Calculated properties

According to PET-OMat-S (machine-learned potential), Fe₅Ni₂Pt (I4/mmm) has an isotropic shear modulus μ (Hill approximation) of 56.55 GPa, a polycrystalline Young's modulus (Hill) of 151.2 GPa, a second-order elastic constant C11 of 184.2 GPa, a second-order elastic constant C12 of 153.2 GPa, a second-order elastic constant C13 of 120.8 GPa and a second-order elastic constant C33 of 229.0 GPa.
At the SevenNet-l3i5+D3(BJ) (machine-learned potential) level, CF₂La₂ (R-3m) shows a lowest zone-center optical phonon frequency (negative if imaginary) of 74.06 cm^-1.
Measurements on unstrained Co2Np (Fd-3m) find a volume of 14.56 Å³/atom (diffraction). According to DFT (LDA), Co₂Np (Fd-3m) ((001) in-plane biaxial strain of +2.25%) has an average volume per atom of 12.8 Å³ per atom.
At the DFT-PBEsol level, Ge₅Ni₂Pt₃Ti₅ (C2) (at 15 GPa) shows an average volume per atom of 15.0 Å³ per atom.
According to DFT-r2SCAN, Cd₄PbS₃Se₂ (C2/m) has a heat of formation of -0.68 eV per atom.
At the DFT-HSE06 level, Cd₂HgSTe₄Zn₂ (P1) (P1 site ordering, fraction of unlike pairs = 56%) shows a heat of formation of -0.55 eV per atom.
According to DFT-r2SCAN, SrSnZr2O6 (R3) has a calculated direct band gap of 3.464 eV.
At the DFT-PBEsol level, BiIn₄ (Cmce) shows a ΔE relative to C2/m of 38.39 meV/atom.
According to DFT-PBEsol, Co₃Fe₂Ga (P-3m1) ((0001) in-plane biaxial strain of +3%) (remark: doubtful) has a strain energy E_s of 26.01 meV/atom.
According to DFT-PBEsol, C₂GaInLu₂O₂ (P3m1) has an average volume per atom of 13.9 Å³ per atom.
Measurements on S (Pnnm) find a = 4.725, b = 9.104, c = 14.532 Å (diffraction, on the paper's own axes) and a density of 2.04 g/cm³ (cyclododecasulfur (S12), orthorhombic, single crystal). According to r²SCAN+D3(BJ), cyclododecasulfur (S) has a unit-cell parameter b of 9.113 Å, a length of lattice vector c of 14.53 Å, a mass density of 2.085 g/cc, a nearest-neighbor distance averaged over all atoms of 2.049 Å, a distance from sulfur to the closest atom in its first coordination shell of 2.048 Å and a longest S bond length in the first coordination shell of 2.052 Å.
According to DFT-HSE06, InPd₃ (Pm-3m) ((110) in-plane biaxial strain of +1.2%) has a calculated band gap of 0.00 eV.
At the DFT-r2SCAN level, AgZnZr (P-62m) shows a heat of formation of -0.10 eV per atom.
At the DFT (LDA) level, Ta3Pd2PtIn3 (P-62m) (remark: doubtful: it includes the strain energy of another functional's geometry) shows a heat of formation of -0.14 eV per atom.
At the optB88-vdW level, CrB-type BV (uniaxial strain ε = -4.5% along [010]) shows a mean density of states in a window of roughly ±0.2 eV centred on E_F of 0.295 states/eV per atom and a mean magnitude of the group velocity on the Fermi surface of 3.616 10⁵ m/s.
At the DFT-r2SCAN level, CrFe₃Li₄O₈ (P2/m) (-2.4% biaxial strain parallel to (001), zero out-of-plane strain) shows a largest local spin magnetic moment μ_spin of 4.092 μB, a strain energy E_s of 15.02 meV/atom and a mean in-plane normal stress in the tension-positive convention of -11.14 GPa.
At the PET-OMat-S (machine-learned potential) level, Cu₄IrTi (F-43m) ((001) in-plane biaxial strain of +2.4%) shows an average volume per atom of 13.2 Å³ per atom.
According to BEEF-vdW, Li2GeBr4 (I4/mmm) has a directionally averaged hole effective mass (harmonic mean) of 0.269 m_0.
At the MACE-MPA-0 (machine-learned potential) level, MoCu3 (Pmmn) shows an average volume per atom of 13.0 Å³ per atom.
At the DFT-r2SCAN level, Ca2N2S (C2/c) (at 8 GPa) shows a longest N bond length in the first coordination shell of 1.237 Å and a relative volume change of -10.75 %.
According to DFT-r2SCAN, CGe₁₃Si₂ (P3m1) has an average volume per atom of 21.1 Å³ per atom.
According to DFT-r2SCAN, KN₂Ta (Fd-3m) (remark: doubtful) has a directionally averaged hole effective mass (harmonic mean) of 0.535 m_0.
According to DFT-PBEsol, AsBaO₃ (Fm-3m) has a heat of formation of -2.02 eV per atom.
At the SevenNet-0 (machine-learned potential) level, ClCsF₆ (R-3m) shows an average volume per atom of 19.9 Å³ per atom.